First-principles data

Formula  Symmetry  Theory  Remark  Top optical phonon [cm-1]  experiment
inverse spinel ferroferric oxide  -  vdW-DF-cx  without LO-TO splitting  624  highest zone-centre phonon 670 cm⁻¹ (cubic spinel (above Verwey transition), single crystal, 150 K, polarized Raman scattering)
monoclinic bismuth manganite  No. 15  optB88-vdW  without LO-TO splitting  516  highest zone-centre phonon 637.4 cm⁻¹ (300 K, Raman scattering)
ilmenite nickel(II) titanate  No. 148  PBE  without LO-TO splitting  647  highest zone-centre phonon 705 cm⁻¹ (powder, Raman spectroscopy)
rock-salt sodium chloride  -  optB88-vdW  without LO-TO splitting  175  NaCl (Fm-3m): highest zone-centre phonon 164 cm⁻¹ (film, far-infrared transmission)
wulfenite (lead molybdate)  No. 88  vdW-DF3-opt2  without LO-TO splitting  856  highest zone-centre phonon 866 cm⁻¹ (powder, Raman)
zirconium trisulfide  No. 11  rev-vdW-DF2  without LO-TO splitting  504  highest zone-centre phonon 530 cm⁻¹ (298 K, Ag mode, Raman)
kyawthuite (bismuth antimonate)  -  revPBE  without LO-TO splitting  698  highest zone-centre phonon 783 cm⁻¹ (powder, Raman)
cubic BAs  F-43m  vdW-DF2  without LO-TO splitting  644  highest zone-centre phonon 698 cm⁻¹ (zinc blende, single crystal, 294 K, Raman spectroscopy)
potassium sulphate  No. 62  PBEsol, harmonic, on the crystal relaxed again in that  without LO-TO splitting  1141  highest zone-centre phonon 1146 cm⁻¹ (powder, Raman)
skutterudite cobalt triarsenide  No. 204  PBEsol  without LO-TO splitting  326  -
yttrium barium copper oxide  No. 47  PBE  without LO-TO splitting  551  -
spinel zinc ferrite  No. 227  vdW-DF2  without LO-TO splitting  570  highest zone-centre phonon 647 cm⁻¹ (spinel, 300 K, Raman spectroscopy)
rock-salt magnesium sulfide  No. 225  BEEF-vdW  without LO-TO splitting  218  highest zone-centre phonon 240 cm⁻¹ (infrared spectroscopy)
CrBr3  R-3  HSEsol  without LO-TO splitting  320  highest zone-centre phonon 278 cm⁻¹ (rhombohedral BiI3 type, single crystal, Raman spectroscopy)
β-Bi2Mo2O9  -  r²SCAN, harmonic  without LO-TO splitting  922  -
ZnAl2O4 spinel  Fd-3m  vdW-DF2  without LO-TO splitting  729  highest zone-centre phonon 758 cm⁻¹ (single crystal, Raman)
Aurivillius-phase strontium bismuth niobate  No. 36  rev-vdW-DF2  without LO-TO splitting  860  -
indium monotelluride  No. 225  revTPSS  without LO-TO splitting  88  -
zircon-type holmium phosphate  -  HSEsol  without LO-TO splitting  1095  highest zone-centre phonon 1057 cm⁻¹ (Raman)
rock-salt lead selenide  -  rev-vdW-DF2  without LO-TO splitting  48  zone-centre TO phonon 44 cm⁻¹ (300 K)
B3 aluminum arsenide  -  OFR2  without LO-TO splitting  356  highest zone-centre phonon 363 cm⁻¹ (zinc blende, Raman)
1T-platinum disulfide  -  r²SCAN+D3  without LO-TO splitting  346  PtS2 (P-3m1): highest zone-centre phonon 343 cm⁻¹ (film, Raman)
manganese titanate-I  -  revPBE+D3  D3 may have made this false; without LO-TO splitting  638  highest zone-centre phonon 684 cm⁻¹ (ilmenite, ceramic, 300 K, Raman spectroscopy)
spinel cadmium chromite  No. 227  rVV10  without LO-TO splitting  648  highest zone-centre phonon 647 cm⁻¹ (cubic spinel, single crystal, 290 K, Raman scattering)